RbCdInI6 (P312); r2SCAN; average volume per atom: 46.1 Å³/atom
BaNiSe3 (P6_3/mmc, hexagonal); PET-OMAD-S (machine-learned potential); average volume per atom: 22.8 Å³/atom
ZrWSe3Te (P3m1, trigonal); r2SCAN+rVV10; average volume per atom: 24.1 Å³/atom
AlInGa2N2As2 (Pm, monoclinic); PET-OMat-S (machine-learned potential); average volume per atom: 17.9 Å³/atom
δ′-NbN, at 5 GPa; LDA; average volume per atom: 10.1 Å³/atom [expt.: NbN (P63/mmc) at ambient pressure: volume = 10.55 Å³/atom (diffraction)]
Sr2GaNbO6 (Fm-3m, cubic); PBEsol; average volume per atom: 12.2 Å³/atom
InGaTe (P3m1, trigonal), +1% uniaxial strain along [0001]; r2SCAN; average volume per atom: 27.5 Å³/atom
AlGa2SbO7 (Cm, monoclinic); SevenNet-0 (machine-learned potential); average volume per atom: 12.4 Å³/atom